GW (G₀W₀@PBEsol) predicts that CO2 (P3121) has a calculated smallest direct gap of 9.312 eV.
r2SCAN predicts that Hf2V (P-6m2) has a density of states within about 0.2 eV of the Fermi level of 0.912 states/eV per atom and a mean Fermi velocity of 2.869 10⁵ m/s.
PBEsol gives Nb4Se3 (R-3m) a formation energy of -0.29 eV per atom.
SevenNet-l3i5 (machine-learned potential) predicts that CaS6Sb2Ti (R3) has a shear modulus (Hill average) of 10.96 GPa, a Young's modulus (Hill average) of 28.97 GPa, an elastic constant C11 of 46.92 GPa, an elastic constant C12 of 27.55 GPa, an elastic constant C13 of 16.58 GPa and an elastic constant C33 of 34.74 GPa.
PBE predicts that MgCdF4 (Cmmm) (+1% biaxial strain in the (001) plane) has a calculated smallest direct gap of 4.307 eV.
PBE+D3(BJ) predicts that Sn2CGe (P3m1) has a density of states within about 0.2 eV of the Fermi level of 0.157 states/eV per atom.
r2SCAN predicts that Sc2InAlO6 (P-6m2) (on the lattice of Sc2YAlO6) has a mean electron effective mass of 0.56 electron masses.
PBE predicts that L12-ordered Fe3Pt (P = 9 GPa) has a lattice constant a of 3.679 Å, a density of 12.10 g/cm³, a mean distance to the nearest neighbour of 2.601 Å, a shortest distance from Fe to its first shell of neighbours of 2.601 Å, a longest distance from Fe to its first shell of neighbours of 2.601 Å and a change in volume of -4.248 %. When Fe3Pt (L1_2 cubic, Pm-3m) at ambient pressure is measured, a = 3.73 Å.
PBEsol gives TaMo2CN2 (Cm) (-1.6% biaxial strain in the (100) plane) a volume of 10.0 Å³ per atom.
GLLB-SC gives GeO6SiTi (P2) (-3% [010] uniaxial strain) (remark: doubtful) a mean electron effective mass of 4.47 electron masses.
PET-OMat-S (machine-learned potential) gives AlLa2O6Ru (R-3) a lowest optical phonon at the zone centre (negative if imaginary) of 94.36 cm⁻¹.
PET-MAD-S 1.6 (machine-learned potential) gives Hf4CN3 (Cmmm) (+1% biaxial strain in the (001) plane) an energy relative to the unstrained cell of 3.327 meV/atom and a mean in-plane stress, positive in tension of 4.432 GPa.
PBEsol gives Si2W (Fm-3m) (remark: doubtful) a mean Fermi velocity of 4.793 10⁵ m/s.
PET-OMAD-S (machine-learned potential) predicts that AuPS4 (I-4) (remark: doubtful: it relaxed to a cell whose proportions differ from the given one's by over 8%) has a volume of 21.5 Å³ per atom. Experimentally, AuPS4 (P-1) has a volume of 26.50 Å³/atom (diffraction).
PBE gives F4MgZn (Cmmm) (-0.8% [010] uniaxial strain) an energy relative to the unstrained cell of 0.371 meV/atom and a uniaxial stress, positive in tension of -1.231 GPa.
PBEsol predicts that KO6Sn2Y (I-42m) has a hole mass (harmonic mean over directions) of 1.181 m_e.